Calculated properties

With PBEsol, for the best-conducting or the mean polarisation, we obtain for Zr2InC MAX phase (wavelength: 450, thickness: 10) a first plasmon energy Ep (best-conducting or mean polarisation) of 15.28 eV.
Calculations on EuGdAlO4 (I4mm) with r²SCAN yield a net magnetic moment μ of 0.00 Bohr magnetons per atom.
With PBE, we obtain for B2 MgAg (Pm-3m) a net magnetic moment μ of 0.00 Bohr magnetons per atom.
Calculations on ZrCuSi (P63/mmc) with r²SCAN yield a net magnetic moment μ of 0.00 Bohr magnetons per atom.
Calculations on SrAg4Cd2 (I4/mmm) with PBEsol, at 300 K with vibrations yield a V(300 K) from PBEsol including phonons of 20.97 Å³ per atom.
With r²SCAN, we obtain for Y4PtTe3 (Pm-3m) a crystal density of 6.89 g/cm3, an E_compound − E_competing phases of 190 meV atom⁻¹, a cohesive energy Ec of 4.99 eV atom⁻¹ and a density of states at the Fermi level of 0.71 per eV per atom.
With r²SCAN, we obtain for KGaSe2 (C2/c) a high-frequency relative permittivity of 4.41.
With r²SCAN, we obtain for ordered Zr0.5Ti0.5O2 (Cmm2) an ε(0) of 38.6. In experiments on Zr0.5Ti0.5O2 (alloy, Pbcn), the static permittivity is 46 (293 K, capacitance bridge at 1 kHz).